DFT results

## Sr2PdAu3Ge4 [C222, no. 21]
PET-MAD-S 1.6 (machine-learned potential) results
bulk modulus: 71 GPa

## RbKSeBr3Cl3 [R3m, no. 160]
r2SCAN+D3(BJ) results
remark: doubtful
mean electron effective mass: 0.45 m_e

## TaSi2 [I4/mmm, no. 139]
DFT-r2SCAN results
density of states within about 0.2 eV of the Fermi level: 0.265 states/eV per atom

## ordered MoS1.5Se0.5 [Pmn2_1, no. 31], neutral V_S (site 2 of 3), 24-atom host supercell
rVV10 results
calculated widest gap near the Fermi level: 0.315 eV
calculated gap between filled and empty levels: 0.315 eV
observed: MoS1.5Se0.5 (alloy, P63/mmc): optical gap = 1.79 eV (1 layer, photoluminescence)

## Al5GaN6 [P31m, no. 157]
HSE06@PBE results
calculated smallest direct gap: 5.132 eV

## cobalt blue (CoAl2O4), Au_Co, substituted fraction x = 1/4
DFT-PBEsol results
lattice constant a: 8.198 Å
mean distance from the doped site to its 4 nearest neighbours: 2.137 Å
change in volume per atom: 3.251 %

## ordered HfTe1.5S1.5, ultrathin sheet
DFT-PBE results
lattice constant a: 3.763 Å
lattice constant b: 5.444 Å
height between the outermost atoms: 6.828 Å

## LiMg14Zr [Amm2, no. 38], neutral V_Mg (site 2 of 7), 32-atom host supercell
DFT-PBEsol results
density of states within about 0.4 eV of the Fermi level: 0.497 states/eV per atom

## Zr4Ti4N5 [P-4m2]
DFT-PBEsol results
formation energy: -1.50 eV/atom

## MgZn4S5 [R3m], (11-20) surface, 5.8 Å film
DFT-r2SCAN results
surface energy: 0.58 J/m2

## AuCu3-type LaPd3(111), film thickness 9.8 Å
DFT-PBE results
work function: 3.54 eV

## AlInO3 [R3c, no. 161]
MACE-MPA-0 (machine-learned potential) results
elastic constant C44: 84.46 GPa
Poisson's ratio (Hill average): 0.269
longitudinal speed of sound in a polycrystal: 6.956 km/s
transverse speed of sound in a polycrystal: 3.909 km/s
elastic Debye temperature: 590.4 K